- Zn2La3 (#139): PBEsol volume 26.8 Å³/atom
- CdYCsSe3 (#63): PET-OMAD-S (machine-learned potential) volume 30.5 Å³/atom [measured: volume 30.91 Å³/atom (153 K, diffraction)]
- InZnAg2 (#119): MACE-MPA-0 (machine-learned potential) volume 18.5 Å³/atom
- MgHfNiZn (F-43m): r2SCAN volume 15.7 Å³/atom
- Ag7Pd (#225): PET-OMAD-S (machine-learned potential) volume 16.3 Å³/atom
- NiMg3O4 (#221), uniaxial strain ∥ [110]: -1.5%: HSE06 volume 9.1 Å³/atom
- ZnNi6W (#123), (001) biaxial strain, ε = +2%: HSE06 volume 11.5 Å³/atom
- Ca5SrTe6 (#12): r2SCAN volume 33.3 Å³/atom
- Cu2CdSnS2Se2 (C2), +1.5% biaxial strain in the (001) plane: r2SCAN volume 23.1 Å³/atom
- TaNi2Si2 (I4/mmm): vdW-DF2 volume 13.7 Å³/atom
- ordered Ba0.5Ca0.5O2 (#65): r2SCAN volume 14.6 Å³/atom
- ZrScGe (#129): PET-OMAD-S (machine-learned potential) volume 20.1 Å³/atom
- GaY2P (#12): HSE06 volume 24.4 Å³/atom
- GaAgMgSe2S (#1): PET-OMat-S (machine-learned potential) volume 25.0 Å³/atom
- NiMgP (#187): HSE06 volume 14.5 Å³/atom
- InScSb2S6 (#160): rVV10 volume 23.8 Å³/atom